Compound; Space group; System; Functional; Remark; Result; experiment
Hf2NbSb; P4/mmm; -; GGA-PBEsol; -; "frequency of the lowest Γ-point optical mode (negative values denote imaginary frequencies) 98.66 cm⁻¹; ρ_ab (phonon-limited, 300 K) 27.66 μΩ·cm; c-axis electron-phonon resistivity at 300 K 17.38 μΩ·cm; electron-phonon coupling constant λ 0.337; electronic mean free path at T = 300 K 6.405 nm"; -
cubic Nb6PtSn; Pm-3, No. 200; -; r²SCAN; -; density of states within about 0.2 eV of the Fermi energy 1.402 states/eV per atom; -
cubic LuCu2; Fd-3m, No. 227; on the lattice of LuIr2; HSE06; -; density of states within about 0.2 eV of the Fermi energy 0.520 states/eV per atom; -
tetragonal HfTi5C3N3; P4mm, No. 99; -; LDA; -; density of states within about 0.4 eV of the Fermi energy 0.314 states/eV per atom; -
cubic Ca3AsBr3; Pm-3m, No. 221; -; LDA; -; volume 27.4 Å^3/atom; -
rhombohedral BaSrZr2O6; R3, No. 146; -; vdW-DF3-opt1; -; "Γ-point frequency of the computational cell's topmost phonon branch 657.3 cm⁻¹; energy relative to the composition-weighted average of SrZrO3 and BaZrO3 in their R-3 forms -0.181 meV/atom"; -
orthorhombic Cs3Au2Cl; Immm, No. 71; -; GGA-PBEsol; without LO-TO splitting; highest optical phonon frequency at Γ 109 cm⁻¹; -
triclinic Hf2NbV5S12; P1, No. 1; +3.6% biaxial strain in the (001) plane, other dimensions held; HSE06; -; "calculated direct band gap 1.426 eV; ΔE vs. the undeformed cell 18.12 meV/atom; ⟨σ_∥⟩ (tension positive) 3.603 GPa"; -
HfZrGe2; P4/mmm; -; r²SCAN; -; "density of states within about 0.2 eV of the Fermi energy 0.203 states/eV per atom; Fermi velocity averaged over the Fermi surface 4.791 10⁵ m/s"; -
cubic CuNi3In4; Im-3m, No. 229; -; r²SCAN; -; density of states within about 0.2 eV of the Fermi energy 0.344 states/eV per atom; -
orthorhombic TiS3; Cmcm, No. 63; -0.75% biaxial strain in the (010) plane; r2SCAN+rVV10; -; "ΔE vs. the undeformed cell 1.078 meV/atom; ⟨σ_∥⟩ (tension positive) -1.241 GPa"; -
trigonal Sn2GePb5; P3m1, No. 156; -; GGA-PBEsol; -; volume 37.1 Å^3/atom; -
tetragonal HfFeGa5; P4/mmm, No. 123; -3.6% uniaxial strain along [100]; GGA-PBEsol; -; frequency of the lowest Γ-point optical mode (negative values denote imaginary frequencies) 92.67 cm⁻¹; -
tetragonal CuCd2GaTe4; I-42m, No. 121; -; r2SCAN0; -; calculated band gap 2.10 eV; -
orthorhombic Hf2TaNbGe2; Immm, No. 71; -; LDA; -; density of states within about 0.4 eV of the Fermi energy 0.501 states/eV per atom; -
tetragonal ScZrPd6; P4/mmm, No. 123; -; r2SCAN+SOC; -; volume 15.8 Å^3/atom; -
trigonal AlSiCN; P3m1, No. 156; -; HSE06; -; calculated direct band gap 5.400 eV; -
rhombohedral Cd3Zn2SeTe4; R3m, No. 160; -; r²SCAN; -; volume 31.2 Å^3/atom; -
tetragonal Sc3AgGa2; P4/mmm, No. 123; -; r²SCAN; -; "lattice parameter a 3.358 Å; c-axis lattice parameter 10.16 Å; calculated density 5.536 g/cm^3; mean NN distance 2.901 Å"; -
tetragonal Mn3Co4Si; I4/mmm, No. 139; -; GGA-PBEsol; -; ΔE_f -0.22 eV per atom; -
orthorhombic Hg3ZnS2Te2; Pmm2, No. 25; -; BEEF-vdW; -; calculated band gap 0.00 eV; -
rhombohedral CaHgCl2; R-3m, No. 166; -; LDA; -; calculated band gap 3.03 eV; -
rhombohedral K4CdAs2; R-3m, No. 166; -; PET-OMat-S (machine-learned potential); -; volume 39.6 Å^3/atom; volume = 38.42 Å³/atom (diffraction)
tetragonal Li2MgGeTe4; I-4, No. 82; -; GGA-PBEsol; -; calculated band gap 1.09 eV; -
cubic Rb2GeF6; Fm-3m, No. 225; -; GGA-PBEsol; -; frequency of the lowest Γ-point optical mode (negative values denote imaginary frequencies) 59.00 cm⁻¹; -
full-Heusler NbFe2Al; -; +1% biaxial strain in the (110) plane; LC-ωPBE; -; "calculated direct band gap 5.551 eV; ΔE vs. the undeformed cell 4.163 meV/atom; ⟨σ_∥⟩ (tension positive) 6.009 GPa"; -
monoclinic N2S3O; Cc, No. 9; at 2 GPa; HSE06+D3(BJ); -; frequency of the lowest Γ-point optical mode (negative values denote imaginary frequencies) 75.79 cm⁻¹; -
trigonal Ti3Pt3Ge2Si; P3m1, No. 156; -; DD-RSH-CAM; -; calculated band gap 1.42 eV; -
trigonal SrMn2F6; P-31m, No. 162; -; HSE06; doubtful; hole conductivity effective mass (directional harmonic mean) 5.454 m₀; -
monoclinic YAlHfN2; C2/m, No. 12; -; HSEsol; doubtful: it includes the strain energy of another functional's geometry; energy relative to the composition-weighted average of Al2HfN2 and Y2HfN2 in their R-3m forms -55.77 meV/atom; -
tetragonal LiAlI4; I-4, No. 82; -1.5% biaxial strain in the (100) plane, other dimensions held; HSE06; -; "mean NN distance 2.587 Å; d_min(I–first shell) 2.548 Å; longest center-to-vertex distance in the I coordination polyhedron 2.785 Å"; -
tetragonal ScMo2Al4; I4/mmm, No. 139; -; SevenNet-0 (machine-learned potential); -; ΔE_f -0.41 eV per atom; -